Calculated properties

rhombohedral KCrSe<sub>2</sub> (space group R-3m), (0001) biaxial strain, ε = +0.5% by DFT-PBE => largest spin moment on one atom 3.045 μB, energy relative to the unstrained cell 0.317 meV/atom, mean in-plane stress, positive in tension 0.475 GPa
tetragonal La<sub>2</sub>NiSiO<sub>6</sub> (space group P4/mmm) by HSEsol (remark: not the ground state) => largest spin moment on one atom 1.717 μB
Mn5MoO8 (space group C2) by DFT (r2SCAN) => largest spin moment on one atom 4.530 μB
hexagonal EuAgBi (space group P6<sub>3</sub>/mmc) by DFT-PBE => largest spin moment on one atom 7.037 μB
rhombohedral ScRuNi<sub>2</sub>O<sub>6</sub> (space group R3) by DFT-PBEsol (remark: not the ground state) => largest spin moment on one atom 1.435 μB, density of states within about 0.2 eV of the Fermi level 0.396 states/eV per atom, spin polarisation near the Fermi level -35.37 %
CuGaCr4S8 (space group F-43m) by DFT-PBEsol => largest spin moment on one atom 2.920 μB [lab value: ordered moment = 2.47 μB (for Cr, 2 K, powder neutron diffraction)]
CaMn2Sb2 (space group P-3m1), -1.6% biaxial strain in the (0001) plane by DFT-PBEsol => largest spin moment on one atom 3.594 μB, energy relative to the unstrained cell 3.072 meV/atom, mean in-plane stress, positive in tension -1.137 GPa [lab value: unstrained CaMn2Sb2 (P-3m1): ordered moment = 3.46 μB (for Mn, neutron diffraction)]
KBe3NiF9 (space group P-6c2) by DFT (r2SCAN) => largest spin moment on one atom 1.790 μB
trigonal K<sub>3</sub>CrV<sub>2</sub>O<sub>8</sub> (space group P-3m1) by PBE+U => largest spin moment on one atom 2.870 μB
NaLuMn6O8 (space group R3) by DFT (r2SCAN) => largest spin moment on one atom 4.420 μB
B2 MnPt (space group Pm-3m) by DFT (LDA) (remark: not the ground state) => largest spin moment on one atom 3.505 μB [lab value: MnPt (P4/mmm): ordered moment = 4.3 μB (for Mn, atomically ordered)]
tetragonal IrMn (space group P4/mmm), under uniaxial strain of +3% in the [110] direction, other dimensions fixed by DFT-PBEsol (remark: doubtful) => largest spin moment on one atom 1.193 μB
cubic Ti<sub>2</sub>AlSe<sub>4</sub> (space group Fd-3m), 9 GPa by DFT-PBEsol (remark: doubtful) => largest spin moment on one atom 0.186 μB
tetragonal La<sub>2</sub>ScTiO<sub>6</sub> (space group P4/mmm), 6 GPa by DFT-PBEsol (remark: doubtful) => largest spin moment on one atom 0.000 μB
orthorhombic RbNiPbO<sub>4</sub> (space group Pnma) by PBE+U => largest spin moment on one atom 1.980 μB
rhombohedral FeNiTi<sub>2</sub>O<sub>6</sub> (space group R3) by hybrid DFT (HSE06) => largest spin moment on one atom 3.676 μB